{"formula": "trigonal Pb6STe5", "sg": "P-3m1, #164", "xc": "DFT (PBEsol)", "Debye temperature (elastic) [K]": 189.9}
{"formula": "Nb3Ru", "sg": "Pm-3n", "xc": "HISS", "density of states within about 0.2 eV of the Fermi energy [states/eV per atom]": 0.512}
{"formula": "rhombohedral Al4PAs3", "sg": "R3m, #160", "case": "6 GPa", "xc": "GW (G0W0@r2SCAN)", "calculated minimum direct energy gap [eV]": 2.978}
{"formula": "hexagonal CePt5", "sg": "P6/mmm, #191", "xc": "r2SCAN-L", "density of states within about 0.2 eV of the Fermi energy [states/eV per atom]": 1.522, "near-EF spin polarization [%]": 55.22, "largest local spin magnetic moment μ_spin [μB]": 0.781}
{"formula": "CsKSbH", "sg": "P3m1", "xc": "B1WC", "average volume per atom [Å³ per atom]": 36.5}
{"formula": "monoclinic NaBO2 (sodium metaborate)", "sg": "Cc, #9", "xc": "DFT (PBEsol)", "average volume per atom [Å³ per atom]": 13.2, "lab value": "NaBO2 (R-3c): volume 11.08 Å³/atom (diffraction)"}
{"formula": "tetragonal Fe3InAl2", "sg": "P4/mmm, #123", "xc": "DFT (PBEsol)", "average volume per atom [Å³ per atom]": 13.0}
{"formula": "monoclinic AgInTe2O8", "sg": "C2/m, #12", "case": "under biaxial strain of +3% in the (001) plane, other dimensions fixed", "xc": "PET-MAD-S 1.6 (machine-learned potential)", "remark": "doubtful: it relaxed to a cell whose proportions differ from the given one's by over 8%", "total energy per atom referenced to zero strain [meV per atom]": 10.99, "average in-plane stress (tensile positive) [GPa]": 3.506}
{"formula": "tetragonal LaZrBi", "sg": "P4/nmm, #129", "xc": "DFT (PBEsol)", "remark": "without LO-TO splitting", "highest-frequency Γ mode without LO–TO splitting [cm⁻¹]": 199}
{"formula": "tetragonal Fe3GeAl2", "sg": "P4/mmm, #123", "xc": "PET-OMat-S (machine-learned potential)", "stiffness matrix element C44 [GPa]": 108.1, "VRH Poisson's ratio": 0.275, "isotropic aggregate VP [km s⁻¹]": 6.438, "isotropic aggregate VS [km s⁻¹]": 3.589, "Debye temperature (elastic) [K]": 521.7}
{"formula": "orthorhombic Ta5Al", "sg": "Cmmm, #65", "xc": "hybrid DFT (HSE06)", "average volume per atom [Å³ per atom]": 17.7}
{"formula": "trigonal InAl2N3", "sg": "P-3m1, #164", "case": "1.5 GPa", "xc": "DFT (r2SCAN)", "a [Å]": 2.995, "c-axis length [Å]": 7.439, "density [g/cc]": 6.058, "mean nearest-neighbor separation [Å]": 2.091, "d_min(In–first shell) [Å]": 2.264, "largest In–ligand distance in the first coordination shell [Å]": 2.264}